Computed values

| Formula | Symmetry | Method | Calculated energy gap [eV] | lab value |
|---|---|---|---|---|
| perfluoropentacene (C22F14) | P21/c | HSE06 | 0.84 | C22F14 (P21/c): optical gap = 1.78 eV (film, spectroscopic ellipsometry) |
| CuInTe2 | I-42d | HSE06 | 1.02 | band gap = 1.06 eV |
| CsN | Immm | r²SCAN | 0.34 | - |
| HgMgSi2As4 | I-4 | r²SCAN | 1.14 | - |